DFT results

Within PBEsol, Ga3 Pt2 [P-3m1] is found to have a volume per atom of 16.3 Å³ per atom. As measured, Ga3 Pt2 (P-3m1) has a volume of 15.95 Å³/atom (diffraction).
Within PET-OMat-S (machine-learned potential), B4 Co1 Fe2 Pt1 [Pm] is found to have a volume per atom of 8.6 Å³ per atom.
Within PBE, Co3 Mn1 [P4/mmm] ((001) plane strained biaxially by +1%) is found to have a volume per atom of 11.6 Å³ per atom.
Within r2SCAN+D3(BJ), 2H-tin(IV) sulfide is found to have a volume per atom of 23.0 Å³ per atom.
Ni7 Pr4 Si6 [Im-3m] was studied in PBE, where its volume per atom equals 17.0 Å³ per atom.
Within PBE, tetragonal perovskite lead titanium oxide is found to have a volume per atom of 14.1 Å³ per atom. Experimentally, it has a volume of 12.66 Å³/atom (90 K, diffraction).
Within PBEsol, InGa3N3As [P3m1] is found to have a volume per atom of 14.9 Å³ per atom.
Within PBE, hexagonal germanium oxide is found to have a volume per atom of 14.4 Å³ per atom. As measured, it has a volume of 13.54 Å³/atom (298 K, diffraction).
Cu2 O4 Sn1 Zn1 [P4mm] was studied in rev-vdW-DF2, where its volume per atom equals 13.9 Å³ per atom.
Within PET-OMat-S (machine-learned potential), Ga1 In1 O3 [Cm] (-0.75% axial strain in the [010] direction) is found to have a volume per atom of 12.7 Å³ per atom. As measured, unstrained Ga1 In1 O3 (P63/mmc) has a volume of 11.42 Å³/atom (diffraction).
Within WC, Li2PbO2 [C2/c] is found to have a volume per atom of 14.6 Å³ per atom.
zinc-blende GaAs [F-43m] (+0.75% biaxial strain in the (110) plane) was studied in LDA, where its volume per atom equals 22.5 Å³ per atom. Experiment gives unstrained GaAs (F-43m) a volume of 22.59 Å³/atom (diffraction).
Within GFN1-xTB (tight binding), ordered Ta$_{0.5}$Nb$_{0.5}$WSe$_{4}$ [Pmm2] ((010) plane strained biaxially by +1.6%) is found to have a volume per atom of 19.0 Å³ per atom.
hafnium dioxide (HfO$_{2}$) [P3$_{1}$21] was studied in PBEsol, where its volume per atom equals 24.3 Å³ per atom. Experimentally, HfO2 (P21/c) has a volume of 11.53 Å³/atom (diffraction).
Within PET-OMat-S (machine-learned potential), Nb1 O10 Ta2 V1 [Pm] is found to have a volume per atom of 13.9 Å³ per atom.
WMo2N3 [Cmc21] (at 10 GPa) was studied in PET-MAD-S 1.6 (machine-learned potential), where its volume per atom equals 9.7 Å³ per atom.
chalcopyrite BeSnAs2 [I-42d] was studied in LDA, where its volume per atom equals 21.5 Å³ per atom.
B3 Ga1 N2 P2 [Imm2] ((010) plane strained biaxially by +0.8%) was studied in PBE+D3(BJ), where its volume per atom equals 14.3 Å³ per atom.
Within PET-OMAD-S (machine-learned potential), Ni1 Pt1 Ru2 [P3m1] ((0001) plane strained biaxially by -1%) is found to have a volume per atom of 13.0 Å³ per atom.
Pt1 Sn4 [Ccce] was studied in PBEsol, where its volume per atom equals 24.7 Å³ per atom. In experiments on it, the volume is 23.39 Å³/atom (diffraction).
Al6 Ga1 P7 [R3m] (+3% axial strain in the [1-100] direction) was studied in PBEsol, where its volume per atom equals 20.7 Å³ per atom.
Within PBE, ordered Sn$_{0.5}$Ge$_{0.5}$O$_{2}$ [I4$_{1}$md] is found to have a volume per atom of 11.2 Å³ per atom.
S2 Se2 Sn1 Ti1 [Cm] was studied in PBE, where its volume per atom equals 24.3 Å³ per atom.
Within LDA, As2 Cu1 Ga1 K1 [P-4m2] is found to have a volume per atom of 23.9 Å³ per atom.
Co1 Ni1 Te2 [P-3m1] (+1% axial strain in the [0001] direction) was studied in PBEsol, where its volume per atom equals 17.7 Å³ per atom.
Fe1 Mn1 Ni1 Pt1 [Pmmm] was studied in PBEsol (remark: not the ground state), where its volume per atom equals 12.1 Å³ per atom.
Within SevenNet-0 (machine-learned potential), Al1 Au1 Ga1 [F-43m] ((001) plane strained biaxially by +1.5%) is found to have a volume per atom of 19.2 Å³ per atom.
Within r2SCAN, stishovite (silicon dioxide) is found to have a volume per atom of 7.8 Å³ per atom. Experiment gives SiO2 (P42/mnm) a volume of 7.76 Å³/atom (diffraction).
Mo1 N4 Zr3 [Cmmm] (-0.75% axial strain in the [010] direction) was studied in PET-OMAD-S (machine-learned potential), where its volume per atom equals 11.2 Å³ per atom.
Al1 Cu1 Pt1 Rh1 [F-43m] (P = 9 GPa) was studied in PBEsol, where its volume per atom equals 13.2 Å³ per atom.
Co2IrPd2Si5 [P4mm] (at 9 GPa) was studied in PBEsol, where its volume per atom equals 11.8 Å³ per atom.
Within PBE+U, Sr3NiNb2O9 [P-3m1] is found to have a volume per atom of 13.3 Å³ per atom.